DFT results

1. In2AlNP2 (P3m1): r2SCAN meta-GGA V/N 20.2 Å³/atom
2. TaGe2 (P6222): r2SCAN meta-GGA V/N 16.0 Å³/atom [expt.: volume 15.79 Å³/atom (diffraction)]
3. rock-salt AlN, (001)-plane biaxial strain: -0.5%: r2SCAN meta-GGA V/N 8.2 Å³/atom [expt.: unstrained AlN (P63mc): volume 10.43 Å³/atom (diffraction)]
4. PbB2ZrS5O (P1): SevenNet-l3i5 (machine-learned potential) V/N 20.9 Å³/atom